PET-OMat-S (machine-learned potential) run on Ti₂CrRh (space group No. 123) finished: mean atomic volume = 14.3 Å³ per atom
MACE-MPA-0 (machine-learned potential) run on CrIr3 (space group Pm-3m) finished: mean atomic volume = 14.0 Å³ per atom
SevenNet-l3i5 (machine-learned potential) run on K₃Ba₆Bi₂SbO₃ (space group No. 12) finished: mean atomic volume = 32.0 Å³ per atom
DFT-r2SCAN run on Y₂NiZn (space group No. 123) finished: mean atomic volume = 20.8 Å³ per atom
DFT-PBEsol run on ScZnIn₂ (space group No. 63) finished: mean atomic volume = 19.9 Å³ per atom
DFT-PBEsol run on Ti₃Au₄Al (space group No. 139) finished: mean atomic volume = 16.5 Å³ per atom
DFT-r2SCAN run on SnGe6S5Te2 (space group Imm2) finished: mean atomic volume = 23.9 Å³ per atom
B3PW91 run on ZnAlGaSe₄ (space group No. 74) finished: mean atomic volume = 21.7 Å³ per atom
PET-OMat-S+D3(BJ) (machine-learned potential) run on Bi₆Se₂S₄Te₃ (space group No. 8) finished: mean atomic volume = 28.8 Å³ per atom
SevenNet-l3i5 (machine-learned potential) run on Sn₂Ge₂Si₃C (space group No. 6) finished: mean atomic volume = 22.0 Å³ per atom
AM05 run on CrB₄ (space group No. 71) finished: mean atomic volume = 7.2 Å³ per atom [measured: volume = 7.45 Å³/atom (diffraction)]
PET-OMat-S (machine-learned potential) run on MoPt₅ (space group No. 189) finished: mean atomic volume = 15.5 Å³ per atom
MACE-MPA-0 (machine-learned potential) run on K2CdCl4 (space group C2/m) finished: mean atomic volume = 28.8 Å³ per atom
DFT-PBEsol run on IrGaAl4 (space group I41/amd) finished: mean atomic volume = 17.4 Å³ per atom
DFT-PBEsol run on Ta₅Ru₇ (space group No. 164) finished: mean atomic volume = 15.5 Å³ per atom
MACE-MPA-0 (machine-learned potential) run on ZrPt₇Si₂ (space group No. 139) finished: mean atomic volume = 16.0 Å³ per atom